{"formula": "Cs2CaMn2Te4", "sg": "C2/m", "xc": "DFT-HSE06", "calculated band-gap energy [eV]": 2.85}
{"formula": "vanadium digermanide (VGe2)", "sg": "P6_222", "case": "under biaxial strain of +3.6% in the (11-20) plane, other dimensions fixed", "xc": "DFT-PBEsol", "density of electronic states g(E) within roughly 0.2 eV on either side of the Fermi level [states/eV per atom]": 0.698, "total energy per atom referenced to zero strain [meV/atom]": 40.87, "average in-plane stress (tensile positive) [GPa]": 11.63}
{"formula": "Ga3In3P5As", "sg": "P3m1", "case": "uniaxially strained by -1% along [1-100]", "xc": "DFT-r2SCAN", "volume [Å³ per atom]": 23.3}
{"formula": "RuNi2Cu5", "sg": "C2/m", "xc": "MACE-MPA-0 (machine-learned potential)", "bulk elastic modulus [GPa]": 159}
{"formula": "Ga2Sc2Y3N7", "sg": "I4/mmm", "xc": "DFT-r2SCAN", "enthalpy of formation [eV per atom]": -1.41}
{"formula": "USbAsO6", "case": "ultrathin sheet, biaxial strain ε_∥ = +3%", "xc": "r²SCAN+D3(BJ)+SOC", "remark": "doubtful", "E_vac − E_VBM [eV]": 6.60}
{"formula": "C5H5Cl3Hf", "sg": "P2_1/m", "case": "under 1.5 GPa pressure", "xc": "DFT (LDA)", "conduction-band effective mass [m₀]": 2.17}
{"formula": "Al3Ir2RuSc3", "sg": "P-62m", "xc": "MS-PBEl", "remark": "doubtful: it includes the strain energy of another functional's geometry", "enthalpy of formation [eV per atom]": -0.79}
{"formula": "BiPd2SbAs2", "sg": "P2_1", "xc": "DFT-r2SCAN", "enthalpy of formation [eV per atom]": -0.29}
{"formula": "Ba3In2O6", "sg": "I4/mmm", "case": "-2.4% biaxial strain in the (001) plane", "xc": "PET-OMat-S (machine-learned potential)", "total energy per atom referenced to zero strain [meV/atom]": 12.97, "average in-plane stress (tensile positive) [GPa]": -4.950}
{"formula": "Sn2CoPd2Au", "sg": "P3m1", "xc": "DFT-PBEsol", "density of electronic states g(E) within roughly 0.2 eV on either side of the Fermi level [states/eV per atom]": 0.594, "VRH shear modulus G [GPa]": 29.84, "Young's modulus E in the Hill approximation [GPa]": 84.23, "second-order elastic constant C11 [GPa]": 226.8, "second-order elastic constant C12 [GPa]": 150.9, "second-order elastic constant C13 [GPa]": 118.9}
{"formula": "ZrHf3N4O2", "sg": "Amm2", "xc": "N12-SX", "calculated band-gap energy [eV]": 3.02}
{"formula": "C10H8ClP3", "sg": "P-1", "xc": "rVV10", "volume [Å³ per atom]": 12.9}
{"formula": "CoLa2MgC", "sg": "P4/mmm", "xc": "MACE-MPA-0 (machine-learned potential)", "VRH shear modulus G [GPa]": 28.77, "Young's modulus E in the Hill approximation [GPa]": 75.58, "second-order elastic constant C11 [GPa]": 118.6, "second-order elastic constant C12 [GPa]": 24.34, "second-order elastic constant C13 [GPa]": 36.00, "second-order elastic constant C33 [GPa]": 198.3}
{"formula": "CaCdO2", "sg": "P4/nmm", "xc": "DFT (LDA)", "calculated band-gap energy [eV]": 1.17, "observed": "Cd0.5Ca0.5O (alloy, Fm-3m): optical gap 2.83 eV"}
{"formula": "Al4Cu2CoTa", "sg": "P4/mmm", "xc": "DFT-r2SCAN", "density of electronic states g(E) within roughly 0.2 eV on either side of the Fermi level [states/eV per atom]": 0.351, "spin polarization around the Fermi energy [%]": -12.96}
{"formula": "Zn3FeHf4", "sg": "P4/mmm", "case": "AFM, alternating (001) planes", "xc": "DFT-HSE06", "remark": "doubtful: it includes the strain energy of another functional's geometry", "energy difference E − E(FM start) [meV per Fe atom]": 1.24}
{"formula": "Ta5Hf3", "sg": "P4/mmm", "case": "on the lattice of Ta5Nb3", "xc": "DFT-r2SCAN", "nearest-neighbor distance averaged over all atoms [Å]": 2.815, "Hf-site bond length averaged over the 8 nearest neighbours [Å]": 2.909}
{"formula": "PdPtAgZn", "sg": "I4/mmm", "xc": "DFT-HSE06", "bulk elastic modulus [GPa]": 147}
{"formula": "chalcopyrite CuBSe2", "case": "-1.5% isotropic strain within the (001) plane", "xc": "DFT-r2SCAN", "calculated direct gap E_g,dir [eV]": 1.855}
{"formula": "LaSO", "sg": "Cmce", "case": "shear strain of +2.4% between the [100] and [001] directions", "xc": "PET-MAD-S 1.6 (machine-learned potential)", "total energy per atom referenced to zero strain [meV/atom]": 0.974, "shearing stress (τ) [GPa]": 0.652}
{"formula": "LiSb3O4Br2", "sg": "Amm2", "xc": "DFT-r2SCAN", "calculated band-gap energy [eV]": 2.03}
{"formula": "SnCdCl6", "sg": "R-3", "case": "in the unit cell of CdRhCl6", "xc": "DFT-HSE06", "calculated band-gap energy [eV]": 3.54}
{"formula": "C2H12B2N2", "sg": "P2_1/c", "xc": "DFT (LDA)", "hole conductivity effective mass (directional harmonic mean) [m₀]": 1.903}
{"formula": "Mo2Ti", "sg": "Fd-3m", "xc": "vdW-DF-C09", "density of electronic states g(E) within roughly 0.2 eV on either side of the Fermi level [states/eV per atom]": 0.576}
{"formula": "Cd2MgF6", "sg": "P-31m", "xc": "DFT-PBEsol", "VRH shear modulus G [GPa]": 30.79, "Young's modulus E in the Hill approximation [GPa]": 82.56, "second-order elastic constant C11 [GPa]": 141.5, "second-order elastic constant C12 [GPa]": 79.08, "second-order elastic constant C13 [GPa]": 71.21}
{"formula": "ZnGaFe", "sg": "Pmmm", "xc": "DFT-r2SCAN", "density of electronic states g(E) within roughly 0.2 eV on either side of the Fermi level [states/eV per atom]": 0.385, "mean Fermi speed [10⁵ m/s]": 6.378, "spin polarization around the Fermi energy [%]": -18.03, "maximum local spin moment [μB]": 2.233}
{"formula": "Ti3Ni", "sg": "Pm-3n", "xc": "DFT-r2SCAN", "density of electronic states g(E) within roughly 0.2 eV on either side of the Fermi level [states/eV per atom]": 1.276}
{"formula": "CH4N2Se", "sg": "P4/nmm", "case": "under 2 GPa pressure", "xc": "evGW0@r²SCAN", "calculated band-gap energy [eV]": 6.67}
{"formula": "ordered Zr0.75Ti0.25O2", "sg": "P-43m", "case": "+2.4% isotropic strain within the (001) plane", "xc": "DFT-HSE06", "remark": "doubtful: two programs disagree under PBEsol", "hole conductivity effective mass (directional harmonic mean) [m₀]": 2.519}
{"formula": "CsGeI2Br", "sg": "Pmmm", "xc": "DFT-r2SCAN", "volume [Å³ per atom]": 39.4}
{"formula": "GaMn2Nb", "sg": "Fm-3m", "case": "AFM, alternating (001) planes", "xc": "MVS", "magnetization M [μB per atom]": 0.00}